Simulation summary

tetragonal CdAs2 (cadmium diarsenide) in I4_122, under uniaxial strain of +1.6% in the [001] direction, other dimensions fixed | HSE06 hybrid DFT | calculated bandgap energy: 0.75 eV [experiment: unstrained CdAs2 (tetragonal, I4122): band gap 1.0 eV]
HfNbN2 in P-3m1 | DFT (PBEsol) | calculated bandgap energy: 0.00 eV
Ga7AlSe8 in P3m1 | evGW@r2SCAN | calculated bandgap energy: 2.14 eV
rhombohedral RuPd intermetallic in R-3m | DFT-LDA | calculated bandgap energy: 0.00 eV
SrNi2F6 in P-31m | r2SCAN+rVV10 | calculated bandgap energy: 3.41 eV
trigonal indium gallium aluminum antimonide (InGa4AlSb6) in P3m1 | HSEsol | calculated bandgap energy: 0.39 eV
orthorhombic barium copper arsenide (BaCu4As2) in Cmmm | DFT (PBEsol) | calculated bandgap energy: 0.00 eV
hexagonal Au5In intermetallic in P-62m | HSEsol | calculated bandgap energy: 0.00 eV
rhombohedral Al4CdAs4S in R3m | HSE06 hybrid DFT | calculated bandgap energy: 2.27 eV
tetragonal RbMgBi intermetallic in P4/nmm | HSE06 hybrid DFT | calculated bandgap energy: 0.91 eV
tetragonal TiTa2Ir intermetallic in P4_2/mmc | HSE06 hybrid DFT | calculated bandgap energy: 0.00 eV
MgZn3Te4 in P-43m, +3% biaxial strain in the (110) plane | GW (G0W0@PBE) | calculated bandgap energy: 1.81 eV [experiment: unstrained MgZn3Te4 (alloy, F-43m): band gap 2.4 eV (UV-vis-NIR transmittance)]